Cs2PtC2 (P-3m1), (11-20) surface, 11.5 Å film / GGA-PBE / theoretical bandgap energy: 0.7 eV
hexagonal-diamond Ge (P63/mmc) / HSE06 hybrid DFT / theoretical bandgap energy: 0.4 eV
2H-tungsten ditelluride, atomically thin sheet, 1L / HSE06@PBE / theoretical bandgap energy: 1.5 eV; vs experiment: WTe2 (1T' monolayer, Pmn21): band gap 0.06 eV (monolayer, film, doped, ARPES)
Bi3SbTe6 (Cm, monoclinic), atomically thin sheet, N = 2 layers / PBEsol+D3 / theoretical bandgap energy: 0.5 eV
(100)-oriented WMo2Ni2 surface (C2/m, monoclinic), d_slab = 15.9 Å / GGA-PBE / theoretical bandgap energy: 0.0 eV
LuOs2Si2 (I4/mmm), (100) surface, 6.2 Å film / GGA-PBE / theoretical bandgap energy: 0.0 eV
dititanium nitride (Ti2N) (Fddd, orthorhombic) / GGA-PBEsol / theoretical bandgap energy: 0.0 eV
boron nitride (BN) (Fmm2, orthorhombic) / HSE06@PBE / theoretical bandgap energy: 4.6 eV; vs experiment: BN (hexagonal, P63/mmc): band gap 6.0 eV (direct)
HfNbTa6Si8 (Amm2, orthorhombic) / DFT-LDA / theoretical bandgap energy: 0.0 eV
Ta4NbMo3C6 (Pm) / GGA-PBEsol / theoretical bandgap energy: 0.0 eV
(010)-oriented CoCuSi2 surface (Pmc21, orthorhombic), d_slab = 5.7 Å / GGA-PBEsol / theoretical bandgap energy: 0.0 eV
rock-salt KCl (Fm-3m), (001) surface, 12.5 Å film / HSE06 hybrid DFT / theoretical bandgap energy: 6.2 eV; vs experiment: bulk KCl (rock salt, Fm-3m): band gap 8.7 eV (mostly low-temperature values)
ordered Sn0.5Si0.5O2 (P2, monoclinic) / HSE06@PBE / theoretical bandgap energy: 4.5 eV
germanium diselenide (GeSe2) (C2/c, monoclinic) / HSE06@PBE / theoretical bandgap energy: 1.9 eV; vs experiment: GeSe2 (amorphous): optical gap 2.2 eV (optical absorption)
PtPd2Ni (R3m, rhombohedral) / DFT-LDA / theoretical bandgap energy: 0.0 eV
MoSeTe, atomically thin sheet / HSE06 hybrid DFT / theoretical bandgap energy: 1.9 eV
MgTe (Fm-3m) / DFT-LDA / theoretical bandgap energy: 0.3 eV; vs experiment: MgTe (F-43m): band gap 3.67 eV (2 K)
MoFePtNi (P4mm, tetragonal) / GGA-PBE / theoretical bandgap energy: 0.0 eV
EuZn2PAs (P3m1, trigonal) / r2SCAN meta-GGA / theoretical bandgap energy: 0.0 eV
(110)-oriented chalcopyrite copper aluminum diselenide surface, d_slab = 5.9 Å / PBE+D3(BJ) / theoretical bandgap energy: 0.7 eV; vs experiment: bulk CuAlSe2 (chalcopyrite, I-42d): band gap 2.67 eV
Hf4Tl2Sn (Cmmm, orthorhombic) / GGA-PBE / theoretical bandgap energy: 0.0 eV
Ta2Nb3CN4 (I4/mmm, tetragonal) / r2SCAN meta-GGA / theoretical bandgap energy: 0.0 eV
indium monotelluride (InTe), atomically thin sheet / GGA-PBE / theoretical bandgap energy: 1.2 eV
GaAlPSb (P3m1), (11-20) surface, 8.2 Å film / r2SCAN meta-GGA / theoretical bandgap energy: 1.5 eV
zinc-blende CuCl (F-43m) / PBE+D3 / theoretical bandgap energy: 0.6 eV; vs experiment: band gap 3.4 eV (direct)
(010)-oriented MnWSi2 surface (Amm2, orthorhombic), d_slab = 4.5 Å / GGA-PBEsol (remark: doubtful) / theoretical bandgap energy: 0.0 eV
Tl2O (R-3m), sheet, 4 layers / rVV10 / theoretical bandgap energy: 0.7 eV
ordered Sb2Se1.5Te1.5 (C2/m, monoclinic), atomically thin sheet, N = 2 layers / HSE06@PBE / theoretical bandgap energy: 0.5 eV; vs experiment: bulk Sb2Se1.5Te1.5 (alloy): optical gap 0.09 eV (optical properties)
bismuth telluroiodide (BiTeI) (P3m1, trigonal) / PBE+D3(BJ) / theoretical bandgap energy: 1.1 eV; vs experiment: band gap 0.38 eV (trigonal layered ambient-pressure phase)
InGaS2, sheet / GGA-PBEsol / theoretical bandgap energy: 2.1 eV
magnesium silicon nitride (MgSiN2) (R3m, rhombohedral), (11-20)-oriented surface, d_slab = 6.2 Å / GGA-PBE / theoretical bandgap energy: 1.6 eV; vs experiment: bulk MgSiN2 (wurtzite-type superstructure, orthorhombic, Pna21): band gap 5.6 eV (powder, X-ray absorption and emission spectroscopy)
ordered Rb2Se0.75S0.25 (Pm-3m, cubic) / HSE06@PBE / theoretical bandgap energy: 2.6 eV